Computed values

Compound & Symmetry & System & measured & Theory & Remark & Result \\
\hline
rhombohedral CaZn$_{3}$Se$_{3}$Te & R3m, #160 & - & - & PBEsol & - & harmonic average of the effective mass of holes over crystal directions 0.260 m0 \\
tetragonal CdAl$_{2}$SiN$_{4}$ & I$\bar{4}$2m, #121 & at 10 GPa & - & PET-MAD-S 1.6 (machine-learned potential) & without LO-TO splitting & maximum zone-center phonon frequency (no LO-TO splitting) 880 1/cm \\
rhombohedral ZnGa$_{4}$P$_{4}$S & R3m, #160 & - & - & PBEsol & - & minimum optical phonon frequency ω$_{min}$ at the Γ point (imaginary modes negative) 54.60 1/cm; average electronic part of the relative permittivity 9.696; directionally averaged long-wavelength refractive index 3.114 \\
LaScS2 & R-3m & - & - & HSE06 & without LO-TO splitting & maximum zone-center phonon frequency (no LO-TO splitting) 297 1/cm \\
cubic Li$_{2}$CuSn & F$\bar{4}$3m, #216 & - & - & PET-MAD-S 1.6 (machine-learned potential) & - & minimum optical phonon frequency ω$_{min}$ at the Γ point (imaginary modes negative) 144.6 1/cm \\
monoclinic NaHClBr & Cm, #8 & +1.5% biaxial strain parallel to (100), zero out-of-plane strain & - & PBEsol & - & minimum optical phonon frequency ω$_{min}$ at the Γ point (imaginary modes negative) 68.13 1/cm; average electronic part of the relative permittivity 2.539; directionally averaged long-wavelength refractive index 1.593 \\
pyrite-type MgSe$_{2}$ & - & - & - & r2SCAN+rVV10 & - & average volume per atom 22.2 Å3/atom \\
tetragonal Sr$_{2}$BiF$_{2}$ & I4/mmm, #139 & - & - & SevenNet-0 (machine-learned potential) & without LO-TO splitting & maximum zone-center phonon frequency (no LO-TO splitting) 257 1/cm \\
monoclinic InGa$_{3}$Al$_{2}$Sb$_{6}$ & Cm, #8 & - & - & PBEsol & without LO-TO splitting & maximum zone-center phonon frequency (no LO-TO splitting) 313 1/cm \\
cubic ZrFeRhGa & F$\bar{4}$3m, #216 & at 3 GPa & - & r2SCAN & - & lattice parameter a 6.121 Å; mass density 9.259 g cm⁻³; mean nearest-neighbour (NN) spacing 2.651 Å; minimum first-shell coordination distance d$_{min}$ of Fe 2.651 Å; distance from Fe to its farthest first-shell neighbor 2.651 Å; ΔV/V -1.497 % \\
monoclinic ordered In$_{0.25}$Ga$_{0.25}$Al$_{0.5}$P$_{0.75}$As$_{0.25}$ & Cm, #8 & - & - & PBEsol & - & minimum optical phonon frequency ω$_{min}$ at the Γ point (imaginary modes negative) 88.87 1/cm; average electronic part of the relative permittivity 9.985; directionally averaged long-wavelength refractive index 3.160 \\
monoclinic ordered Cd$_{0.25}$Hg$_{0.25}$Zn$_{0.5}$S & Cm, #8 & under uniaxial strain of +1.5% in the [010] direction & - & r2SCAN & - & minimum optical phonon frequency ω$_{min}$ at the Γ point (imaginary modes negative) 27.67 1/cm; average electronic part of the relative permittivity 6.100; directionally averaged long-wavelength refractive index 2.470 \\
ThCr2Si2-type BaRh2As2 & I4/mmm & - & - & HISS & - & minimum optical phonon frequency ω$_{min}$ at the Γ point (imaginary modes negative) 84.62 1/cm \\
δ-gallium selenide & P6$_{3}$mc, #186 & under uniaxial strain of +2% in the [11$\bar{2}$0] direction & GaSe (P63mc): band gap = 3.5 eV (film, 1 layer, 77 K, scanning tunnelling spectroscopy) & LDA & - & calculated band-gap energy 0.56 eV \\
trigonal AlBiCl$_{6}$ & P312, #149 & - & - & LDA & - & calculated band-gap energy 3.46 eV \\
monoclinic In$_{2}$Al$_{5}$N$_{4}$As$_{3}$ & Cm, #8 & constrained to the In$_{2}$Ga$_{5}$N$_{4}$As$_{3}$ lattice & - & r2SCAN & - & minimum optical phonon frequency ω$_{min}$ at the Γ point (imaginary modes negative) 59.97 1/cm \\
trigonal Ru$_{2}$CuAl$_{3}$ & P3m1, #156 & - & - & LDA & - & electronic DOS in a window of about ±0.2 eV centered on the Fermi energy 0.561 states/eV per atom \\
Mg3BN3 & P4/mmm & +2.4% shear strain between [110] and [001] & - & r2SCAN & without LO-TO splitting & maximum zone-center phonon frequency (no LO-TO splitting) 1777 1/cm \\
tetragonal ScGaAlN$_{3}$ & I4mm, #107 & at 10 GPa & - & r2SCAN & - & lattice parameter a 3.014 Å; c-axis length 12.49 Å; mass density 5.377 g cm⁻³; mean nearest-neighbour (NN) spacing 2.010 Å; minimum first-shell coordination distance d$_{min}$ of Al 1.958 Å; distance from Al to its farthest first-shell neighbor 2.131 Å \\
rhombohedral LaInTe$_{2}$ & R3m, #160 & under uniaxial strain of -2% in the [11$\bar{2}$0] direction & - & SCAN0 & - & calculated band-gap energy 1.61 eV \\
monoclinic ordered In$_{0.5}$Al$_{0.5}$S & C2/c, #15 & - & - & r2SCAN & - & bulk modulus K 22 GPa \\
trigonal ScHf$_{3}$N$_{2}$S$_{2}$ & P3m1, #156 & - & - & PBEsol & - & bulk modulus K 186 GPa \\
trigonal Ba$_{3}$HfZrTiO$_{9}$ & P3m1, #156 & - & - & r2SCAN+D3(BJ)-ATM & - & ε(0) 67.5 \\
triclinic AgC$_{2}$Se$_{2}$O$_{6}$F$_{6}$ & P$\bar{1}$, #2 & - & - & LDA & - & calculated band-gap energy 0.00 eV \\